Compound	Symmetry	System	Functional	Remark	Result	measured
Ge2SSe	R-3m	-	GGA-PBE	-	Voigt–Reuss–Hill shear modulus 46.03 GPa; modulus of elasticity (Hill average) 110.2 GPa; C11 118.2 GPa; C12 25.51 GPa; C13 38.64 GPa; C33 103.6 GPa	-
monoclinic VTa3O8	P2/m, #10	-	HSEsol	-	calculated electronic band gap 0.00 eV	-
trigonal MoTaS4	P-3m1, #164	-	r2SCAN+D3(BJ)	-	volume per atom 18.7 Å^3/atom	-
rhombohedral MnBr2	R-3m, #166	-	rev-vdW-DF2	not the ground state	calculated electronic band gap 1.21 eV	MnBr2 (P-3m1): band gap 5.1 eV (film, 2 layers, 1.7 K, scanning tunnelling spectroscopy)
monoclinic SnHfS2Se2	P2/m, #10	+3% (100) biaxial strain	PBE+D3(BJ)	-	lattice parameter a 5.776 Å; b 3.811 Å; unit-cell parameter c 6.660 Å; mass per unit volume 5.883 g/cm3; mean nearest-neighbour (NN) spacing 2.622 Å; shortest Sn–neighbor distance in the first coordination shell 2.627 Å	-
cubic GeNiSi	F-43m, #216	-	GGA-PBEsol	-	mass per unit volume 6.232 g/cm3; mean nearest-neighbour (NN) spacing 2.398 Å; lattice parameter a 5.539 Å; average distance from the Ge site to its 4 nearest neighbors 2.398 Å	-
orthorhombic WZrCo2O8	Amm2, #38	-	HSE	not the ground state	calculated electronic band gap 2.79 eV	-
rhombohedral SbAlPAs	R3m, #160	-	PET-OMAD-S (machine-learned potential)	-	volume per atom 26.6 Å^3/atom	-